Stillinger-Weber (force field) gives CdHg2Zn2Te5 (space group Imm2) (+1.5% uniaxial strain along [100]) (remark: without LO-TO splitting) a highest Γ-point phonon frequency of 266 cm⁻¹.

r²SCAN predicts that PbSb2O6 (space group P-31m) has a computed Eg of 2.61 eV. Experimentally, it has an optical gap of 3.54 eV (taking the edge as indirect, at an unstated temperature, by diffuse reflectance, on a powder).

GGA-PBEsol gives an atomically thin sheet of GeBi2Te4 an ionisation energy of 5.15 eV.

GGA-PBEsol gives CrGaO3 (space group R32) (+1.5% biaxial strain in the (0001) plane) an effective mass of electrons of 2.83 m₀.

GGA-PBEsol predicts that V2SbTe (space group P-6m2) (remark: not the ground state) has a density of states within about 0.2 eV of the Fermi energy of 0.775 states/eV per atom, a mean carrier speed at the Fermi energy of 2.470 10⁵ m/s, a degree of spin polarisation around EF of 39.55 % and a largest single-site spin moment (m_max) of 1.494 μ_B.

GGA-PBEsol predicts that CoPt2RuSi4 (space group Pm) (6 GPa) has a density of states within about 0.2 eV of the Fermi energy of 0.305 states/eV per atom and a largest single-site spin moment (m_max) of 0.000 μ_B.

vdW-DF-cx gives CoNiSi (space group F-43m) (on the lattice of PtNiSi) a D(EF) of 2.160 states/eV per atom, a mean carrier speed at the Fermi energy of 1.385 10⁵ m/s, a degree of spin polarisation around EF of -74.56 % and a largest single-site spin moment (m_max) of 1.414 μ_B.

LDA predicts that a sheet of BiOBr has an ionisation energy of 7.65 eV.

rigid-ion Morse (force field) gives Mg2TiGeO6 (space group R3) (+0.8% (0001) biaxial strain) a total energy per atom referenced to zero strain of 1.753 meV atom⁻¹ and an average in-plane stress (σxx + σyy)/2 (tensile > 0) of 3.392 GPa.

GGA-PBE predicts that TiV3O6 (space group R3) (+1% (0001) biaxial strain) has a D(EF) of 0.629 states/eV per atom, a degree of spin polarisation around EF of 29.44 % and a largest single-site spin moment (m_max) of 1.603 μ_B.

PET-MAD-S 1.6+D3(BJ) (machine-learned potential) predicts that Hf2Zr3O10 (space group R-3m) (at 6 GPa) has a cell volume per atom of 10.5 Å^3/atom.

GGA-PBEsol predicts that rock salt AlSb (space group Fm-3m) has a B0 of 68 GPa. Experimentally, AlSb (F-43m) has a bulk modulus of 56 GPa.

CHGNet 0.3.0 (machine-learned potential) gives Ga3AlSb3As (space group Amm2) (+2.4% biaxial strain in the (001) plane) a total energy per atom referenced to zero strain of 2.959 meV atom⁻¹ and an average in-plane stress (σxx + σyy)/2 (tensile > 0) of 0.662 GPa.

optB86b-vdW predicts that AlB3N4 (space group P-6m2) (1.5 GPa) has a computed smallest valence-to-conduction band gap at the same k-point of 2.198 eV.

SevenNet-l3i5+D3(BJ) (machine-learned potential) gives Cu2InAlO4 (space group P2/m) a Voigt–Reuss–Hill shear modulus of 52.82 GPa, an E_Hill of 142.7 GPa, a polycrystalline Poisson's ratio ν (Hill average) of 0.350, a longitudinal acoustic velocity (polycrystalline average) of 6.273 km s⁻¹, a transverse wave speed cT in a polycrystalline solid of 3.011 km s⁻¹ and a Debye temperature ΘD from the average sound velocity of 442.0 K.

GGA-PBEsol gives CdZnSn2O6 (space group R3) a hole conductivity effective mass (directional harmonic mean) of 2.541 m₀, a Voigt–Reuss–Hill shear modulus of 44.92 GPa, an E_Hill of 122.4 GPa, a single-crystal elastic constant C11 of 276.0 GPa and a single-crystal elastic constant C12 of 143.6 GPa.

GGA-PBE predicts that LiCaAlF6 (space group P-31c) has a heat of formation of -3.58 eV atom⁻¹.

r²SCAN predicts that MoSi2-type Hf2Cu (space group I4/mmm) ((001) in-plane biaxial strain of +1.6%, no out-of-plane cell relaxation) (remark: without LO-TO splitting) has a highest Γ-point phonon frequency of 157 cm⁻¹.

LDA predicts that Sr2HfSnO6 (space group I4/m) (uniaxial strain ε = +1% along [110]) (remark: without LO-TO splitting) has a highest Γ-point phonon frequency of 808 cm⁻¹.

GGA-PBEsol gives a sheet of WTe2 (+1% biaxial strain in its plane) an E_vac − EF of 4.50 eV.

GGA-PBEsol gives CoPtNi (space group P3m1) (+0.75% uniaxial strain along [11-20]) an average strain perpendicular to the loading direction of -0.216 %.

SevenNet-l3i5+D3(BJ) (machine-learned potential) gives PbGeSi2O8 (space group C2) (remark: without LO-TO splitting) a highest Γ-point phonon frequency of 1034 cm⁻¹.

GW (G0W0@PBE) predicts that KInClBr (space group P4mm) has a computed smallest valence-to-conduction band gap at the same k-point of 4.260 eV.

LDA gives an atomically thin sheet of NbSnS2Se2 (using the VSnS2Se2 cell parameters) (remark: doubtful) an E_vac − EF of 5.42 eV.